- GaK2H5 (space group P4/mmm, tetragonal): HISS lowest optical phonon at the zone centre (negative if imaginary) -131.1 cm⁻¹
- Ti2CB (space group P-3m1): r2SCAN meta-GGA volume 10.8 Å³/atom
- PdRhO2 delafossite, -3% [11-20] uniaxial strain: rev-vdW-DF2 density of states within about 0.2 eV of the Fermi level 0.174 states/eV per atom, mean Fermi velocity 5.069 10⁵ m/s
- Hg4CdS4Se (space group R3m, rhombohedral): r2SCAN meta-GGA density 7.006 g/cm³, mean distance to the nearest neighbour 2.572 Å, lattice constant a 4.224 Å, lattice constant c 51.64 Å, mean distance from the Hg site to its 4 nearest neighbours 2.581 Å
- WV3C4 (space group Amm2): PET-OMAD-S (machine-learned potential) lowest optical phonon at the zone centre (negative if imaginary) 97.02 cm⁻¹
- LuAl (space group Pm-3m): DFT (PBEsol) formation energy -0.39 eV/atom
- RhAl2 (space group Pmmm, orthorhombic): HSE12s calculated band gap 0.00 eV
- In5AlP4Sb2 (space group P3m1), -0.75% uniaxial strain along [1-100]: SevenNet-l3i5 (machine-learned potential) energy relative to the unstrained cell 0.313 meV/atom, uniaxial stress, positive in tension -0.467 GPa
- ZnTe (space group F-43m), +2.25% biaxial strain in the (111) plane: DFT (PBEsol) calculated smallest direct gap 0.954 eV [measured: unstrained ZnTe (F-43m): band gap 2.3 eV (300 K)]
- ScYO4 (space group Cm, monoclinic): mBEEF calculated band gap 4.16 eV
- MgAgBi (space group P63mc): DFT (PBEsol) calculated band gap 0.00 eV
- Be2Zn (space group Fd-3m): r2SCAN meta-GGA density 4.702 g/cm³, mean distance to the nearest neighbour 2.309 Å, lattice constant a 6.176 Å, mean distance from the Zn site to its 16 nearest neighbours 2.589 Å
- Ta2TiSi2 (space group P4/mbm, tetragonal): BLYP formation energy -0.46 eV/atom
- Zn4Au4Y2CaSr (space group C2/m, monoclinic), +2.4% isotropic strain within the (001) plane: HISS (remark: doubtful: the average over energy may be far from the value at the Fermi level itself, and can even change the other way) density of states within about 0.4 eV of the Fermi level 0.501 states/eV per atom
- AgY2NaSe4 (space group P2/m, monoclinic): DFT (PBEsol) mean electronic relative permittivity 7.860, long-wavelength refractive index (mean over directions) 2.804
- In5Sr (space group P6/mmm, hexagonal), [11-20], [0001] shear strain component = +1.12%: DFT (PBEsol) (remark: without LO-TO splitting) highest zone-center phonon 132 cm-1
- Al4Ru5Ta (space group P4/mmm, tetragonal): HSE06 hybrid DFT lowest optical phonon at the zone centre (negative if imaginary) 69.66 cm⁻¹
- BaCaIn2Al2Te8 (space group P422), -2% biaxial strain in the (001) plane: r2SCAN meta-GGA strain normal to the (001) plane 0.811 %
- Pd4TaMg3 (space group P4/mmm, tetragonal): PET-OMat-S (machine-learned potential) volume 16.2 Å³/atom
- YAl2 (space group P6/mmm), +1% biaxial strain in the (0001) plane: DFT-LDA lowest optical phonon at the zone centre (negative if imaginary) 156.3 cm⁻¹
- ordered Mg0.5Zn0.5O (space group R-3m, rhombohedral): DD-RSH-CAM calculated smallest direct gap 6.638 eV [measured: Mg0.5Zn0.5O (alloy, P63mc): band gap 4.5 eV (film)]
- CuZnTeF (space group P4/nmm, tetragonal): DFT-LDA formation energy -0.82 eV/atom
- ferroelectric NaNO2: HSE06@PBE calculated band gap 4.39 eV [measured: optical gap 3.14 eV (293.15 K, optical absorption edge)]
- YPt2Au3 (space group Imm2): HISS density of states within about 0.2 eV of the Fermi level 0.196 states/eV per atom